{"compound": "RbGeBrI2", "space_group": "Cm", "system": "+2.4% uniaxial strain along [001]", "method": "PET-OMat-S (machine-learned potential)", "volume per atom [Å3/atom]": 45.0}
{"compound": "Hf2Ti2CN3", "space_group": "Pmm2", "system": "-1.5% biaxial strain in the (010) plane", "method": "PBE", "first-shell C bond distance (max.) [Å]": 2.243, "(010) out-of-plane strain [%]": 0.721}
{"compound": "InB5N6", "space_group": "Cm", "method": "PET-MAD-S 1.6 (machine-learned potential)", "remark": "without LO-TO splitting", "top zone-centre optical mode [cm^-1]": 1276}
{"compound": "AgLiTa2S6", "space_group": "Cmmm", "method": "optB88-vdW", "E_f [eV atom⁻¹]": -0.99}
{"compound": "VPtNi", "space_group": "Imm2", "system": "+1% uniaxial strain along [100]", "method": "MACE-MPA-0 (machine-learned potential)", "volume per atom [Å3/atom]": 13.3}
{"compound": "ZrSn2SiO8", "space_group": "C2/m", "method": "PBEsol", "remark": "doubtful: it includes the strain energy of another functional's geometry", "E_f [eV atom⁻¹]": -2.32}
{"compound": "TaSiC2", "space_group": "R3m", "method": "optB88-vdW", "volume per atom [Å3/atom]": 12.4}
{"compound": "WZrS2Se2", "space_group": "P3m1", "method": "rev-vdW-DF2", "computed electronic band gap [eV]": 0.00}
{"compound": "cesium tin bromide", "space_group": "Pm-3m", "system": "on the lattice of CsSnI3", "method": "PBE+SOC", "shear modulus (VRH average) [GPa]": 5.17, "E_Hill [GPa]": 12.33, "elastic modulus C11 [GPa]": 15.04, "elastic modulus C12 [GPa]": 2.47, "elastic modulus C44 [GPa]": 4.54}
{"compound": "1T-PtSe2", "space_group": "P-3m1", "system": "+2.4% biaxial strain in the (0001) plane, other dimensions held", "method": "PBE+D3(BJ)", "lowest zone-centre optic mode frequency (negative when imaginary) [cm^-1]": 151.9}
{"compound": "copper(II) selenide", "space_group": "P6_3mc", "method": "PBEsol", "density of electronic states g(E) within roughly 0.2 eV on either side of the Fermi level [states/eV per atom]": 0.700, "avg. Fermi velocity vF [10⁵ m/s]": 4.762}
{"compound": "cubic calcium fluoride", "method": "MACE-MPA-0 (machine-learned potential)", "volume per atom [Å3/atom]": 14.1, "measured": "volume 13.59 Å³/atom (diffraction)"}
{"compound": "TiCrO3", "space_group": "R-3", "method": "LDA", "magnetization M [μ_B/atom]": 0.45}
{"compound": "Au2CuSn3", "space_group": "P-3m1", "method": "r2SCAN+SOC", "remark": "doubtful: it includes the strain energy of another functional's geometry", "E_f [eV atom⁻¹]": -0.11}
{"compound": "ordered ZrW0.5Mo0.5S4", "space_group": "Pm", "system": "+2% biaxial strain in the (001) plane", "method": "PBE+D3(BJ)", "first-shell Zr bond distance (max.) [Å]": 2.623, "(001) out-of-plane strain [%]": -1.025}
{"compound": "niobium diselenide", "system": "nanosheet", "method": "PBE", "cell parameter a [Å]": 3.473, "average nearest-neighbour interatomic distance [Å]": 2.615, "z_max − z_min of the atomic positions [Å]": 3.358, "min. Se–1NN distance [Å]": 2.615, "first-shell Se bond distance (max.) [Å]": 2.615}